{"compound": "PtNi3Al4", "space_group": "P4/mmm", "system": "neutral Al vacancy (13-fold site), 32-atom cell, from the pure elements", "method": "DFT (r2SCAN)", "E_form [eV]": 1.91}
{"compound": "InAs", "system": "(110) film, about 11 Å thick, with P for the outermost As", "method": "DFT-PBEsol", "mean NN distance [Å]": 2.581, "out-of-plane distance between the outermost atoms [Å]": 8.839, "nearest-neighbor distance between a substituted site and the rest of the film [Å]": 2.540}
{"compound": "K₆Cl₅Br", "space_group": "C2/m, monoclinic", "system": "S substituting for Cl (SCl) (site 1 of 3), x_S = 20%", "method": "DFT-PBEsol", "remark": "doubtful", "highest spin magnetic moment among all atomic sites [Bohr magnetons]": 0.525}
{"compound": "NbNO", "space_group": "I4₁md, tetragonal", "system": "(100) surface, 5.9 Å thick", "method": "HSE06@PBE", "electron affinity (EA) [eV]": 4.33}
{"compound": "WReS4", "space_group": "Cm", "system": "sheet, 2 layers", "method": "DFT (LDA)", "electronic DOS in a window of about ±0.2 eV centered on the Fermi energy [states/eV per atom]": 0.461}
{"compound": "ScBi₃O₄Se₂", "space_group": "Amm2, orthorhombic", "method": "hybrid DFT (HSE06)", "calculated band gap Eg [eV]": 2.05}
{"compound": "CaBeZnGe2", "space_group": "P4/nmm", "system": "(100) surface, 6.1 Å film", "method": "DFT (LDA)", "mean NN distance [Å]": 2.480, "height difference between the highest and lowest nuclei in the film [Å]": 4.479, "minimum atomic pair distance r_min [Å]": 2.270}
{"compound": "Y2Si3N4O3", "space_group": "P-421m", "system": "(100) surface, 7.6 Å film", "method": "DFT-PBEsol", "electron affinity (EA) [eV]": 2.97}
{"compound": "B2 AuZn", "space_group": "Pm3̄m, cubic", "method": "DFT-PBEsol", "electronic DOS in a window of about ±0.4 eV centered on the Fermi energy [states/eV per atom]": 0.238}
{"compound": "InGaPAs", "space_group": "P3m1, trigonal", "system": "(112̄0) surface, 4.1 Å thick", "method": "DFT-PBE", "VBM depth below vacuum [eV]": 5.53}
{"compound": "ReSTe", "space_group": "F4̄3m, cubic", "system": "(001) surface, 15.3 Å thick", "method": "PBE+rVV10L", "remark": "doubtful: it includes the strain energy of another functional's geometry", "surface energy σ [J/m2]": 0.72}
{"compound": "Tl₃AsSe₂S", "space_group": "Cm, monoclinic", "system": "neutral Tl on the As site (TlAs), 28-atom supercell", "method": "DFT (r2SCAN)", "mean outward NN displacement Δr around the defect [Å]": 0.300, "maximum displacement of a host atom from its unrelaxed position [Å]": 0.447}
{"compound": "low cristobalite (SiO₂)", "system": "(100) surface, 10.1 Å thick", "observed": "SiO2 (amorphous): ionisation energy = 9.4 eV", "method": "hybrid DFT (HSE06)", "VBM depth below vacuum [eV]": 8.16}
{"compound": "hexagonal close-packed Ru", "system": "(101̄0) surface, 9.4 Å thick", "method": "DFT-PBEsol", "remark": "doubtful: it includes the strain energy of another functional's geometry", "surface energy σ [J/m2]": 3.56}
{"compound": "PbGeSSe", "space_group": "Pmn21", "system": "(100) surface, 8.0 Å film", "method": "DFT-PBEsol", "calculated lowest direct band-gap energy E_dir [eV]": 0.840}
{"compound": "CdSbSe₃", "system": "neutral Se-site vacancy (VSe) in a sheet, 30-atom supercell", "method": "DFT (LDA)", "remark": "doubtful", "electron affinity (EA) [eV]": 4.95}
{"compound": "ZrTiSi2", "space_group": "Pmc21", "system": "neutral Ti-on-Zr antisite, 32-atom cell", "method": "DFT-PBEsol", "electronic DOS in a window of about ±0.4 eV centered on the Fermi energy [states/eV per atom]": 0.384}
{"compound": "shandite-type Rh₃Pb₂Se₂", "system": "neutral Rh on the Pb site (RhPb) (6-fold site), 28-atom supercell", "method": "DFT-PBEsol", "electronic DOS in a window of about ±0.4 eV centered on the Fermi energy [states/eV per atom]": 0.509}
{"compound": "Fe₃Ni₂", "space_group": "C2/m, monoclinic", "system": "(001) surface, 11.0 Å thick", "method": "EAM (force field)", "surface energy σ [J/m2]": 1.94}
{"compound": "GaSe", "space_group": "P6₃/mmc, hexagonal", "system": "(112̄0) surface, 13.4 Å thick", "observed": "GaSe (P-6m2): work function = 5.2 eV (ultraviolet photoemission in ultrahigh vacuum)", "method": "DFT-PBE", "vacuum work function [eV]": 4.79}
{"compound": "galena (PbS)", "system": "(001) surface, 8.9 Å thick", "observed": "PbS (Fm-3m): ionisation energy = 5 eV (photoemission threshold)", "method": "hybrid DFT (HSE06)", "VBM depth below vacuum [eV]": 4.69}
{"compound": "MnCuInAl", "space_group": "P4mm, tetragonal", "system": "(110) surface, 8.4 Å thick", "method": "DFT-PBE", "mean NN distance [Å]": 2.608, "height difference between the highest and lowest nuclei in the film [Å]": 7.192, "minimum atomic pair distance r_min [Å]": 2.502}
{"compound": "RbKSe₃", "space_group": "Cm, monoclinic", "method": "PET-OMat-S+D3(BJ) (machine-learned potential)", "G_Hill [GPa]": 9.78, "isotropic Young's modulus in the Voigt–Reuss–Hill (VRH) scheme [GPa]": 24.80, "VRH Poisson's ratio": 0.268, "isotropic aggregate VP [km/s]": 2.834, "transverse wave speed cT in a polycrystalline solid [km/s]": 1.596, "θD from elastic constants [K]": 167.8}
{"compound": "fcc Ag", "system": "neutral N at an interstitial site (Nᵢ), 27-atom supercell", "method": "WC", "remark": "doubtful: the k-mesh, or the interpolation on it, may be too coarse", "electronic DOS in a window of about ±0.4 eV centered on the Fermi energy [states/eV per atom]": 0.328}
{"compound": "CsMn₂P₂", "space_group": "I4/mmm, tetragonal", "system": "(101) surface, 3.7 Å thick", "method": "DFT (LDA)", "vacuum work function [eV]": 4.16}
{"compound": "SnSi₅C₆", "space_group": "P3m1, trigonal", "system": "N substituting for C (NC) (site 1 of 6), x_N = 4.17%", "method": "DFT (r2SCAN)", "lattice constant a [Å]": 3.154, "unit cell dimension c [Å]": 15.58, "mean dopant-site bond length (CN = 4) [Å]": 1.947, "volumetric strain based on volume per atom [%]": -0.436}
{"compound": "Rb₂PbCl₆", "space_group": "Fm3̄m, cubic", "system": "neutral Rb-site vacancy (VRb), 36-atom supercell", "method": "WC", "remark": "doubtful", "total spin moment per cell [Bohr magnetons]": 0.942}
{"compound": "NaLiTaNbO₆", "space_group": "R3, rhombohedral", "method": "rSCAN", "remark": "doubtful: it includes the strain energy of another functional's geometry", "alloy formation enthalpy from the R3 parent compounds NaLiNb₂O₆ and NaLiTa₂O₆ [meV per atom]": 2.185}
{"compound": "SrCd₂Sb₂", "space_group": "P3̄m1, trigonal", "system": "(112̄0) surface, 4.7 Å thick", "method": "PET-MAD-S 1.6 (machine-learned potential)", "surface energy σ [J/m2]": 0.52}
{"compound": "face-centered cubic Rh", "system": "neutral O at an interstitial site (Oᵢ), 27-atom supercell", "method": "DFT-PBE", "maximum displacement of a host atom from its unrelaxed position [Å]": 0.228}
{"compound": "Cd₄SSeTe₂", "space_group": "R3m, rhombohedral", "method": "LAK", "calculated widest gap in the density of states around EF [eV]": 0.643, "calculated gap between the highest occupied and lowest unoccupied levels [eV]": 0.643}
{"compound": "Mg₂HgZnTe₄", "space_group": "R3m, rhombohedral", "system": "(112̄0) surface, 6.9 Å thick", "method": "DFT-PBE", "mean NN distance [Å]": 2.731, "height difference between the highest and lowest nuclei in the film [Å]": 5.165, "minimum atomic pair distance r_min [Å]": 2.618}